First-principles data

Calculations on MgBe2H6 [I4/mcm] with DFT (r2SCAN) yield a ΔHf of -0.08 eV/atom.

Calculations on Ag₂F₃ [Pnma] with DFT (r2SCAN) yield a volume of 14.6 Å³/atom.

With DFT (r2SCAN), we obtain for LiYb₂ZnIn₂ [P6̄m2] a volume of 23.4 Å³/atom.

With hybrid DFT (HSE06), we obtain for Ca₃B₂O₄F₄ [C2] a calculated direct gap Eg^dir of 7.74 eV.

With r²SCAN+rVV10, we obtain for EuZnSn [P6₃mc] a total magnetic moment per atom of 2.34 Bohr magnetons per atom.

With r²SCAN+U+rVV10, we obtain for VCl2 [Fd-3m] a largest local moment of 2.47 Bohr magnetons, a μ0M of 0.00 T and an E(lowest non-FM order) − E(FM) of -37 meV per magnetic atom.

Calculations on Rb₃Cr₄O₁₂ [R3] with r²SCAN+U yield a largest local moment of 2.42 Bohr magnetons, a μ0M of 0.00 T and an E(lowest non-FM order) − E(FM) of -3 meV per magnetic atom.

With DFT (r2SCAN), we obtain for AgMn₂FeS₄ [I4̄2m] a calculated direct gap Eg^dir of 0.89 eV.

With hybrid DFT (HSE06), we obtain for Sn₂IF₃ [Cmcm] a volume of 23.6 Å³/atom. In experiments on it, the volume is 22.97 Å³/atom (diffraction).

With DFT (r2SCAN), we obtain for CaCu₃Ga₂Ru₂O₁₂ [C2/m] a volume of 10.0 Å³/atom.

With r²SCAN+U, quasi-harmonic to first order, we obtain for Ac₂FeAlO₆ [Fm3̄m] a r2SCAN+U mean linear CTE at 300 K of 11.1 10⁻⁶/K, a mean linear thermal expansion coefficient from 300 to 1000 K calculated with r2SCAN+U of 12.4 10⁻⁶/K, a mode-averaged Gruneisen parameter ⟨γ⟩ at T = 300 K calculated with r²SCAN+U of 2.30 and a r2SCAN+U thermal pressure coefficient at 300 K of 6.25 MPa/K.

Calculations on Eu₂HfO₄ [P2₁/c] with DFT (r2SCAN) yield a ρ_calc of 8.65 g cm⁻³, an energy above the convex hull of competing phases of 32 meV atom⁻¹ and a cohesive energy of 6.57 eV/atom.

Calculations on sodium lanthanum disulfide [P3̄m1] with r²SCAN+rVV10 yield a volume of 25.4 Å³/atom.

Calculations on brownmillerite Ca₂Co₂O₅ [Ima2] with r²SCAN+U yield a spin polarisation of the current along its most favourable direction of 0.0 %, a maximal altermagnetic spin-splitting energy of 0.00 eV, a mean altermagnetic spin-splitting energy ⟨ΔE⟩ of 0.000 eV and an energy of the lowest non-altermagnetic order relative to the lowest altermagnetic order of -120.6 meV per magnetic atom.

With DFT (r2SCAN), we obtain for Co₃GeSi₂ [Pmc2₁] a largest local moment of 0.89 Bohr magnetons, a μ0M of 0.00 T and an E(lowest non-FM order) − E(FM) of -38 meV per magnetic atom.

Calculations on TiNiP [P6̄2m] with DFT (r2SCAN) yield a rigidity modulus of 112 GPa and a modulus of elasticity in tension of 282 GPa.

Calculations on Na₂CaTi₂O₅ [C2/m] with DFT (r2SCAN) yield a largest local moment of 0.77 Bohr magnetons, a μ0M of 0.00 T and an E(lowest non-FM order) − E(FM) of -3 meV per magnetic atom.

Calculations on GdPtCu₂Zn₂ [Amm2] with r²SCAN+rVV10 yield a ΔHf of -0.50 eV/atom.

With r²SCAN+rVV10, we obtain for GST-225 [P3m1] a volume of 30.0 Å³/atom.

With r²SCAN+D4, we obtain for C₆O₆N₃I₃ [C2/c] a ΔHf of 0.13 eV/atom.

Calculations on Ca₄Fe₃TaO₁₂ [P1̄] (double counting: following, kelvin: 600) with PBEsol+DMFT at 600 K yield a share of the density of states projected onto magnetic ions at the poorer edge of that gap of 6 %.

Calculations on Li₂EuBe₂Ge₂ [P6₃/mmc] with r²SCAN+rVV10 yield a rigidity modulus of 52.6 GPa and a modulus of elasticity in tension of 120 GPa.

With DFT (PBE), we obtain for W3P [I-42m] a ρ_calc of 16.35 g cm⁻³, an energy above the convex hull of competing phases of 77 meV atom⁻¹, a cohesive energy of 7.30 eV/atom and an electronic density of states at the Fermi level N(EF) of 0.60 per eV per atom.

With PBE linear response, Monte Carlo, we obtain for half-Heusler MnNiAs (transition: Curie) a Curie temperature from linear response of 1075 K.

Calculations on VFeNiZn [F4̄3m] with DFT (r2SCAN) yield a ΔHf of -0.09 eV/atom.

With r²SCAN+U+rVV10, we obtain for kieserite-type MnSeO₄·H₂O a total magnetic moment per atom of 0.00 Bohr magnetons per atom.

Calculations on W₂ReCo [Cmcm] with DFT (r2SCAN) yield a rigidity modulus of 86 GPa and a modulus of elasticity in tension of 232 GPa.

Calculations on YCd₂ [P6/mmm] with DFT (r2SCAN) yield a volume of 24.3 Å³/atom. In experiments on YCd2 (P-3m1), the volume is 24.09 Å³/atom (diffraction).

Calculations on KNaNi₂F₆ [Fm3̄m] with r²SCAN+U yield a ΔHf of -2.60 eV/atom.

With DFT (r2SCAN), we obtain for crednerite (CuMnO₂) a calculated Eg of 0.90 eV.

With AFQMC on cohesion (with the RPA's size correction), we obtain for MgGe(BO₃)₂ [R3̄] an atomisation energy per atom calculated with AFQMC of 5.96 eV/atom and a relative correlation contribution to the cohesive energy of 31 %.

Calculations on BaBiAlS₄ [P2₁/c] with r²SCAN+rVV10 yield a ΔHf of -1.36 eV/atom.